AgGe2As3 (space group Cc), (010) surface, 6.1 Å film | DFT (PBEsol) | computed bandgap energy: 0.00 eV
MgAu$_{8}$Al$_{2}$ (space group C2/m, No. 12), (100) surface, 13.8 Å thin film | DFT (PBEsol) | computed bandgap energy: 0.00 eV
NbFeGe (space group Pnma), (010) surface, 7.6 Å film | HSE03 | computed bandgap energy: 0.00 eV
Ba6ScPbO2 (space group Fm-3m) | hybrid DFT (HSE06) | computed bandgap energy: 0.00 eV
Ti$_{2}$MoAl (space group P4/mmm, No. 123) | rev-vdW-DF2 | computed bandgap energy: 0.00 eV
WHf$_{2}$S$_{6}$ (space group P$\bar{3}$1m, No. 162) | OFR2 | computed bandgap energy: 0.00 eV
KC$_{2}$N$_{5}$H$_{4}$O$_{6}$ (space group P1, No. 1), atomically thin sheet, thickness of 2 layers | r²SCAN+D3(BJ) | computed bandgap energy: 2.09 eV
Ag$_{3}$Cd$_{2}$BiO$_{6}$ (space group C2/m, No. 12), (010) surface, 5.1 Å thin film | v2-sregTM | computed bandgap energy: 0.32 eV
TiSi2-type RuAl$_{2}$ | hybrid DFT (HSE06) | computed bandgap energy: 0.59 eV; vs experiment: band gap 0.3 eV (polycrystal, 95% dense, Arrhenius fit of resistivity above 500 K)
YAgCuIn (space group F$\bar{4}$3m, No. 216) | hybrid DFT (HSE06) | computed bandgap energy: 0.00 eV
Ba$_{2}$ZnSeO$_{6}$ (space group Fm$\bar{3}$m, No. 225) | HSEsol | computed bandgap energy: 1.53 eV
Nb8Cu (space group Fmmm) | DFT (r2SCAN) | computed bandgap energy: 0.00 eV